Computed values

With CHGNet 0.3.0 (machine-learned potential), we obtain for zinc-blende CdO a volume of 17 Å³/atom. Experiment gives CdO (Fm-3m) a volume of 12.94 Å³/atom (diffraction).
Calculations on Na6SiTe (P-6m2) with PET-OMat-S (machine-learned potential) yield an elastic constant C44 of 6.12 GPa.